Simulation summary

cubic Au4Ca4Bi3Sb (P-43m, No. 215) by DFT-PBEsol => volume 26.3 Å³ per atom
hexagonal NbSnS2Se2 (P-6m2, No. 187), under 2 GPa pressure by rVV10 => volume 21.9 Å³ per atom
triclinic Ni5Ge (P-1, No. 2) by DFT-PBEsol => volume 10.7 Å³ per atom
CuTlSe2 (I-42d) by DFT-PBEsol => volume 25.2 Å³ per atom [measured: volume 24.81 Å³/atom (diffraction)]